As measured, the (110) surface of W (Im-3m) has a work function of 5.1 eV (single crystal, (110) face, photoemission).
Task: estimate the GGA-PBE result for a (110) slab of bcc W (9.0-Å-thick slab).
Answer: work function 4.84 eV

Experimentally, ZnO (P63mc) has an ionisation energy of 7.47 eV.
Task: estimate the HSE06@PBE result for a (11-20) slab of B4 ZnO (6.6-Å-thick slab).
Answer: E_vac − E_VBM 7.62 eV

Q: What does GGA-PBE give for the (11-20) surface of TaNb2P3 in P-6m2 (8.3 Å film)?
A: The mean nearest-neighbour (NN) spacing is 2.494 Å, the film thickness (nucleus to nucleus) is 6.716 Å and the shortest interatomic distance is 2.454 Å.

Task: estimate the r2SCAN+SOC result for a neutral vacant C site in NbWCN in Pmm2, orthorhombic (simulation box of 32 atoms).
Answer: electronic density of states near the Fermi level (within about 0.4 eV) 0.205 states/eV per atom

Task: estimate the rev-vdW-DF2 result for a substitutional As impurity at the Se site (next to 3 W) in WCrSe4 in P-6m2, hexagonal (1 of 16 replaced) (remark: doubtful).
Answer: total spin moment ms of the cell 0.012 Bohr magnetons and largest atomic spin magnetic moment 0.189 Bohr magnetons

Task: estimate the GGA-PBE result for In7SnSb6As2 in Fmm2, orthorhombic (closely spaced impurity pair).
Answer: minimum distance between the two tin atoms 4.635 Å

Q: What does DFT-LDA give for a (11-20) slab of NiAuCu2In2 in P3m1, trigonal (8.8-Å-thick slab) (remark: doubtful: it includes the strain energy of another functional's geometry)?
A: The surface formation energy is 1.31 J/m^2.

Task: estimate the GGA-PBEsol result for a substitutional P impurity at the Se site in a sheet of MoSe2 (P doping level: 4.17%) (remark: doubtful: the moment doesn't fit the electron count, so bands are partly filled on this k-mesh).
Answer: total spin moment ms of the cell 0.774 Bohr magnetons and largest atomic spin magnetic moment 0.082 Bohr magnetons

Q: What does PBE+D3(BJ) give for a sheet of W2Mo2S5Se3 in Cm (1 layer)?
A: The cleaving energy is 0.54 J/m^2.

Task: estimate the GGA-PBE result for a (110) slab of B19 MgCd (5.5-Å-thick slab).
Answer: mean nearest-neighbour (NN) spacing 2.963 Å, film thickness (nucleus to nucleus) 3.019 Å and shortest interatomic distance 2.961 Å

Q: What does DFT-LDA give for Ba2ScGaO4F2 in I4/mmm, tetragonal?
A: The static dielectric constant κ is 22.9.

Experiment gives ZnTe (F-43m) a volume of 28.22 Å³/atom (diffraction).
Q: What does GGA-PBE give for ZnTe in F-43m?
A: The V/N is 29.6 Å3/atom.

Q: What does HSE06@PBE give for a (11-20) slab of Na3YCl6 in R-3, rhombohedral (3.5-Å-thick slab)?
A: The E_vac − E_VBM is 7.73 eV.

Q: What does GGA-PBEsol give for NiCuAl2 in Imm2, orthorhombic?
A: The formation enthalpy is -0.32 eV atom⁻¹.

Q: What does PET-OMAD-S (machine-learned potential) give for a neutral Se antisite on the S site in Hf3SSe4Te in P3m1, trigonal (36-atom simulation cell, with respect to the elemental phases) (remark: doubtful: it includes the strain energy of another functional's geometry)?
A: The E_f is 0.41 eV.

Q: What does PET-OMAD-S (machine-learned potential) give for RbAg2I3 in Cmcm, orthorhombic?
A: The V/N is 37.3 Å3/atom.